Zn-Bi compound Zn3Bi2 [No. 224], pressurized to 1.5 GPa / GGA-PBEsol (remark: doubtful) / density of states within about 0.2 eV of the Fermi level 0.272 states/eV per atom
calcium scandium hafnium oxide CaSc2HfO6 [No. 123] / HSEsol / computed smallest direct gap 2.978 eV
lanthanum yttrium niobium oxide LaYNb2O8 [No. 82], using the LaScNb2O8 cell parameters / GGA-PBE (remark: doubtful) / hole mass (harmonic mean over directions) 1.897 m_e
InBP2 [No. 115] / HSE06 hybrid DFT / computed band gap 0.88 eV
palladium ditelluride (PdTe2) [No. 164], pressurized to 4 GPa / PET-MAD-S 1.6 (machine-learned potential) / volume 23.5 Å³ per atom [experiment: PdTe2 (P-3m1) at ambient pressure: volume 23.90 Å³/atom (113 K, diffraction)]
Ti-Pt-Cu compound Ti2PtCu [No. 123] / RPBE / density of states within about 0.2 eV of the Fermi level 1.218 states/eV per atom / mean Fermi velocity 2.597 10⁵ m/s
CrSi2 [P6422], -1.2% uniaxial strain along [0001] / GW (G0W0@PBE) / computed smallest direct gap 0.636 eV [experiment: unstrained CrSi2 (P6222): smallest direct gap 0.67 eV (optical absorption)]
Ba-Mg-Ga compound BaMg14Ga [No. 38], -0.5% equibiaxial strain in (010) / PET-OMat-S (machine-learned potential) / energy relative to the unstrained cell 0.225 meV/atom / mean in-plane stress, positive in tension -0.289 GPa
molybdenum trisulfide (MoS3), two-dimensional crystal, uniaxial strain εxx = +1.5%, x ∥ shortest lattice vector / GGA-PBE (remark: doubtful: the cells may differ in a second way, such as a distortion that only some of them made, so their differences needn't come from the stated change) / ionization potential 6.48 eV
spinel Y2CdS4 [Fd-3m], -3% biaxial strain in the (001) plane / PET-OMat-S (machine-learned potential) / volume 25.0 Å³ per atom
terbium cobalt zinc germanide Tb4CoZn4Ge6 [No. 36] / GGA-PBE / lattice constant a 4.255 Å / lattice constant b 18.21 Å / lattice constant c 15.65 Å
Bi2Se [P-3m1] / revPBE (remark: doubtful) / density of states within about 0.4 eV of the Fermi level 0.469 states/eV per atom